With rev-vdW-DF2, we obtain for SnPbSeTe (space group Pm) a volume of 31.3 Å³/atom.
Calculations on NbMoPt4Si6 (space group Pm) (uniaxial strain ε = -1.5% along [010]) with MACE-MPA-0 (machine-learned potential) yield a volume of 14.9 Å³/atom.
As measured, Si (Fd-3m) has a volume of 20.02 Å³/atom (298 K, diffraction). With DFT (PBE), we obtain for open-framework silicon (Si24) a volume of 22.1 Å³/atom.
Measurements on Cu3NbS4 (P-43m) find a volume of 20.80 Å³/atom (294 K, diffraction). Calculations on sulvanite copper niobium sulfide with PET-MAD-S 1.6 (machine-learned potential) yield a volume of 20.8 Å³/atom.
As measured, unstrained TiN (Fm-3m) has a volume of 9.49 Å³/atom (diffraction). Calculations on titanium nitride (uniaxial strain ε = -2% along [001]) with r2SCAN+D3(BJ)-ATM yield a volume of 9.3 Å³/atom.
Calculations on Ge4SSe2Te (space group Pm) (uniaxial strain ε = -2.25% along [010]) with rev-vdW-DF2 yield a volume of 24.0 Å³/atom.
With MACE-MPA-0 (machine-learned potential), we obtain for GdGa2AlO6 (space group R3) a volume of 10.9 Å³/atom.
With DFT-LDA, we obtain for Pb3C2Ge (space group P3m1) a volume of 21.4 Å³/atom.
Calculations on Cd4S2SeTe (space group Cm) (uniaxial strain ε = +1.5% along [010]) with Stillinger-Weber (force field) yield a volume of 27.9 Å³/atom.
Calculations on CsCl-type CuZr with DFT (PBEsol) yield a volume of 16.8 Å³/atom.
Calculations on MgCdS2 (space group P4/mmm) with PET-MAD-S 1.6 (machine-learned potential) yield a volume of 19.1 Å³/atom.
Calculations on Zr2InC MAX phase (uniaxial strain ε = -3% along [0001]) with PET-OMat-S (machine-learned potential) yield a volume of 18.2 Å³/atom.